Simulation summary

compound	symmetry	system	method	remark	result	lab value
Al₃Ir	Pm3̄m	-	PET-MAD-S 1.6 (machine-learned potential)	-	V/N 14 Å³/atom	-
iron selenide	-	2D sheet	PET-OMAD-S (machine-learned potential)	without LO-TO splitting	highest phonon wavenumber at q = 0 (without LO–TO splitting) 342 cm-1	-
InLiOTe	Pmm2	under biaxial strain of +0.8% in the (001) plane	LDA	-	lattice parameter a 3.737 Å; b-axis lattice constant 4.094 Å; c-axis lattice parameter 5.227 Å; mass per unit volume 5.509 g cm⁻³; average nearest-neighbor distance 2.256 Å; smallest first-neighbour distance of oxygen 2.103 Å	-
HfSiO4	Cmmm	-	GW (G₀W₀@PBE)	-	computed smallest valence-to-conduction band gap at the same k-point 3.914 eV	-
HfZrN2	P-6m2	P-6m2 order with 17% unlike pairs	PBE	-	V/N 12 Å³/atom	-
GaAuLi₂	F4̄3m	-	LDA	-	computed electronic band gap 0.0 eV	-
TaBaO₃	Pm3̄m	under biaxial strain of -1.5% in the (111) plane	PW91	doubtful	D(E) averaged from about 0.2 eV below to about 0.2 eV above E_F 0.239 states/eV per atom	-
ZrWO5	Pmn21	-	MACE-MPA-0 (machine-learned potential)	without LO-TO splitting	highest phonon wavenumber at q = 0 (without LO–TO splitting) 883 cm-1	-
LiTaN2	R-3m	-	PBE	-	directional harmonic mean hole mass ⟨1/m_h*⟩⁻¹ 0.360 mₑ	-
Sn₈CuCo	C222	-	PBE	doubtful: it includes the strain energy of another functional's geometry	enthalpy of formation 0.0 eV per atom	-
Ru₂SrBaO₆	Amm2	-	PBEsol	-	enthalpy of formation -1.8 eV per atom	-
boron nitride	Fmm2	uniaxial strain ε = -2% along [010]	vdW-DF-cx	without LO-TO splitting	highest phonon wavenumber at q = 0 (without LO–TO splitting) 1388 cm-1	unstrained BN (hexagonal, AA' stacking, P63/mmc): highest zone-centre phonon = 1366 cm⁻¹ (Raman spectroscopy)
B2 AlRh	Pm-3m	-	CHGNet 0.3.0 (machine-learned potential)	-	V/N 14 Å³/atom	-
NaLiS2	P3m1	+1.5% biaxial strain in the (0001) plane	rSCAN	-	directional harmonic mean hole mass ⟨1/m_h*⟩⁻¹ 1.533 mₑ	-
strontiofluorite (strontium fluoride)	-	under biaxial strain of +1.6% in the (110) plane	PBE+D3(BJ)	doubtful	directional harmonic mean hole mass ⟨1/m_h*⟩⁻¹ 2.165 mₑ	-
ordered Hf₀.₇₅Ti₀.₂₅Se₂	-	2D sheet, +1% in-plane uniaxial strain perpendicular to the shortest lattice vector, other dimensions fixed	GLLB-SC	-	directional harmonic mean hole mass ⟨1/m_h*⟩⁻¹ 0.197 mₑ	-
CdSiN2	R3m	on the lattice of ZnSiN2	PET-OMat-S (machine-learned potential)	-	lowest zone-centre optic mode frequency (negative when imaginary) 44.93 cm-1	-
NbVO₄	I4₁md	NSP calculation	PBEsol	-	D(E) averaged from about 0.4 eV below to about 0.4 eV above E_F 0.659 states/eV per atom	-
MnKCs₂F₆	I4/mmm	-	PBE+U	-	largest atomic spin magnetic moment 3.820 Bohr magnetons	-
AgCuCrF6	P42nm	-	PBE+U	-	V/N 13 Å³/atom	-
BiSbSeTe₂	Cm	-	r2SCAN0	-	computed electronic band gap 1.2 eV	-
ordered Sn₀.₁₂₅Si₀.₈₇₅C	R3m	uniaxially strained by +2% along [112̄0], zero transverse strain	PBE	-	directional harmonic mean hole mass ⟨1/m_h*⟩⁻¹ 0.613 mₑ; total energy per atom referenced to zero strain 5.793 meV per atom; uniaxial stress σ (positive in tension) 8.136 GPa	-
ZrPbBa₂O₆	P4/mmm	-	MACE-MPA-0 (machine-learned potential)	-	bulk modulus B_0 124 GPa	-
Mo₂W₂GeSi₇	P4mm	-	rev-vdW-DF2	-	V/N 14 Å³/atom	-